compound & symmetry & system & theory & result & lab value \\
\hline
CuHg$_2$ScSe$_4$ & I$\bar{4}$ & - & PBEsol & energy of formation -0.57 eV per atom & - \\
Hf$_4$AgCu & P4/mmm & - & SevenNet-0 (machine-learned potential) & energy of formation -0.14 eV per atom & - \\
Cu$_3$BiSe$_4$ & P$\bar{4}$3m & - & r2SCAN & computed band gap 0.00 eV & - \\
Al$_6$P$_5$As & C222 & at 2 GPa & PET-OMAD-S (machine-learned potential) & volume 20.3 Å³ per atom & - \\
LiMgSeCl & R3m & - & TASK & computed band gap 5.72 eV & - \\
CdAs2 & P43212 & - & HSE06 & energy of formation -0.17 eV per atom & CdAs2 (I4122): formation enthalpy -23.4 kJ/mol (emf of a molten-salt cell) \\
orthorhombic Ta$_3$N$_5$ & - & +2.25% biaxial strain in the (010) plane & r2SCAN & lattice constant a 3.960 Å; lattice constant b 10.07 Å; lattice constant c 10.53 Å; density 9.691 g/cm³; mean distance to the nearest neighbour 2.004 Å; shortest distance from N to its first shell of neighbours 1.941 Å & Ta3N5 (Cmcm): a = 3.893, b = 10.264, c = 10.264 Å (diffraction, on the paper's own axes); unstrained Ta3N5 (Cmcm): density 9.85 g/cm³ \\
SrPbHg$_2$O$_2$S$_2$ & P3m1 & - & HSE06 & computed band gap 2.10 eV & - \\